Simulation summary

When Sr$_2$Au$_4$Ge$_3$Sb (space group C222) is calculated with WC, the DOS within ~0.4 eV of E$_F$ is 0.376 states/eV per atom.

When a neutral Fe antisite on the Pt site in FeRh$_2$Pt (space group P4/mmm) (32-atom cell) is calculated with PBEsol+DMFT, the largest persistent d-electron local moment in the paramagnet is 2.717 μ_B and the max. d-shell μ$_{inst}$ is 2.926 μ_B.

When TiVO$_3$ (space group R$\bar{3}$) is calculated with r²SCAN+rVV10, the maximum local spin moment is 1.996 μ_B.

When Cs$_5$HF$_4$ (space group I4/m) is calculated with PBEsol, the computed direct band gap is 3.606 eV.

When the (110) barium holmium niobate surface (space group Fm$\bar{3}$m) (5.9 Å film) is calculated with HSE06, the electron affinity χ is 2.42 eV.

When a (001) film of ScZnIn2 (about 7 Å thick ({0001} on the underlying hexagonal axes), with Mg for the outermost In) is calculated with TM, the DOS within ~0.2 eV of E$_F$ is 0.746 states/eV per atom.

When ferric orthophosphate (space group P$\bar{1}$) is calculated with PBEsol, the maximum local spin moment is 3.775 μ_B. As measured, FePO4 (Pnma) has an ordered moment of 4.15 μB (for Fe, at 2 K, by neutron diffraction, on a powder).

We ran MACE-MPA-0 (machine-learned potential) on PdNiP (space group P4/nmm) and found that its ΔH$_f$ is -0.51 eV atom⁻¹.

When vanadium incorporated on the Mo sublattice in molybdenum diphosphide (space group Cmc2$_1$) (1 in 12) is calculated with OFR2, the DOS within ~0.4 eV of E$_F$ is 0.227 states/eV per atom.

When Ni$_2$AgSi (space group P4/mmm) is calculated with rev-vdW-DF2, the DOS within ~0.2 eV of E$_F$ is 0.384 states/eV per atom and the average band velocity magnitude at E$_F$ is 5.578 10⁵ m/s.

We ran HSE12 on the (001) NbPtSi surface (space group Pnma) (11.0 Å film) and found that its computed bandgap energy is 0.00 eV.

We ran r²SCAN+rVV10 on a neutral O interstitial in VCr$_2$AlB$_4$ (space group Pmmm) (32-atom cell) and found that its DOS within ~0.4 eV of E$_F$ is 0.332 states/eV per atom.

When TaTiMoPt (space group I4/mmm) is calculated with HSE06, the DOS within ~0.4 eV of E$_F$ is 0.503 states/eV per atom and the excess enthalpy over a mechanical mixture of P4/mmm Ti$_2$MoPt and P4/mmm Ta$_2$MoPt is -26.71 meV per atom.

When YAlO3 (space group Imma) is calculated with PBEsol, the m$_e$* is 0.78 m0.

We ran optPBE-vdW on a neutral In vacancy in Ti5InGa2 (space group I4/mcm) (32-atom cell) and found that its DOS within ~0.4 eV of E$_F$ is 1.169 states/eV per atom.

We ran HSE06 on a neutral Ga antisite on the Pd site in Y$_2$Pt$_3$PdGa$_2$ (space group P3m1) (32-atom cell) and found that its DOS within ~0.4 eV of E$_F$ is 0.397 states/eV per atom.

We ran r²SCAN on a neutral Cu vacancy (10-fold site) in LaNiCu2 (space group R3m) (32-atom cell, from the pure elements) and found that its E$_{form}$ is 0.76 eV.

We ran PBEsol on AcOH (space group R$\bar{3}$m) and found that its a-axis length is 4.163 Å and its cell parameter along the c axis is 20.62 Å.

When Pb substituting for Sb (5-fold site) in LaCu2Sb2 (space group Cmme) (1 in 12) is calculated with PBEsol, the a-axis length is 6.448 Å, the cell length b is 6.518 Å, the cell parameter along the c axis is 10.12 Å, the doped-site bond distance d$_{avg}$, averaged over the 5 nearest neighbours is 2.670 Å and the relative change in volume per atom is 0.222 %.

We ran PET-OMAD-S (machine-learned potential) on a neutral vacant Pd site (site 1 of 3) in Sr$_2$Pd$_4$SnSb$_3$ (space group P$\bar{4}$m2) (30-atom cell, from the pure elements) and found that its E$_{form}$ is 1.14 eV.

We ran HSE06 on the (110) KBaSb surface (space group F$\bar{4}$3m) (17.3 Å film) and found that its E$_{vac}$ − E$_{VBM}$ is 3.34 eV.

When the (0001) BaPb$_3$ surface (space group R$\bar{3}$m) (22.9 Å film) is calculated with r²SCAN, the DOS within ~0.2 eV of E$_F$ is 0.447 states/eV per atom.

When Sr$_2$Mg$_5$In$_3$ (space group P$\bar{4}$m2) is calculated with r²SCAN, the DOS within ~0.4 eV of E$_F$ is 0.444 states/eV per atom.

When the (100) barium zinc oxysulfide surface (space group Pca2$_1$) (12.5 Å film) is calculated with sX-LDA, the computed bandgap energy is 2.72 eV. As measured, bulk BaZnOS (Cmcm) has a band gap of 3.9 eV (powder, diffuse reflectance).